Simulation summary

EuFCl in P4/nmm by r2SCAN → volume 19.3 Å^3/atom
LaYFe2C4 in P1, 1/1 superlattice by SevenNet-0 (machine-learned potential) → volume 13.1 Å^3/atom
dititanium carbide (Ti2C) in I41/amd by CHGNet 0.3.0 (machine-learned potential) → volume 13.3 Å^3/atom
MnP-type zirconium monotelluride in Pnma by PBEsol → volume 23.6 Å^3/atom [measured: volume = 24.20 Å³/atom (293 K, diffraction)]
InN in F-43m by r2SCAN → volume 15.7 Å^3/atom [measured: InN (P63mc): volume = 15.39 Å³/atom (diffraction)]
Rb2InGaAs2H2 in P3m1, 1 + 1 superlattice by PBEsol → volume 24.3 Å^3/atom
Ga2AlBP3Sb in P3m1, 1/1 superlattice by PBEsol → volume 19.8 Å^3/atom
VAgAu in C2/m, 2/2 superlattice by r2SCAN → volume 16.3 Å^3/atom